We ran PBEsol on Al5P4Sb (I-4) and found that its long-wavelength refractive index (mean over directions) is 3.045. We ran PBEsol on w-BAs and found that its long-wavelength refractive index (mean over directions) is 3.117 and its birefringence (extraordinary less ordinary index) is 0.101. In the lab, BAs (F-43m) shows a refractive index of 3.04 (at 908 nm, Fabry-Perot interference).